Calculated properties

PBE predicts that Cr5Te8 in C2/m (biaxially strained by +2% in the (001) plane, cell otherwise fixed) has a net spin moment of 0.6 μB per atom. In experiments on unstrained CrTe1.6 (alloy, C2/m), the saturation moment per atom is 0.9231 μB (saturation magnetization). PBEsol gives Mg2CuO3 in P-3m1 a net spin moment of 0.2 μB per atom.